DFT results

- tetragonal LaOCl (P4/nmm): AM05 lattice parameter a 4.082 Å, c 6.890 Å; vs experimental value: a = 4.12, c = 6.883 Å (293 K, diffraction)
- ferberite (iron tungstate) (#13): BEEF-vdW, with its ensemble's spread ΔHf -1.80 eV per atom; vs experimental value: formation enthalpy = -276 kcal/mol, or -1.99 eV/atom (298 K)
- Eu3S4 (europium(II,III) sulfide) (#220): r2SCANh lattice parameter a 8.583 Å; vs experimental value: a = 8.534 Å (Th3P4 type)
- greenockite (cadmium sulfide), at the r2SCAN+D4 geometry: r2SCAN meta-GGA ion-clamped dielectric constant 5.39; vs experimental value: electronic permittivity = 5.3 (hexagonal, 298 K)
- wurtzite-stannite CdCu2S4Si: r2SCAN meta-GGA atomic volume 19.1 A^3/atom; vs experimental value: volume = 19.24 Å³/atom (diffraction)
- Na2IrO3 (sodium iridate) (#12): PBE+D3 (remark: without LO-TO splitting) maximum zone-center phonon frequency (no LO-TO splitting) 536 cm⁻¹
- omeiite (As2Os): rVV10 ΔHf -0.13 eV per atom
- CuAlTe2 (I-42d): DFT-LDA ΔHf -0.30 eV per atom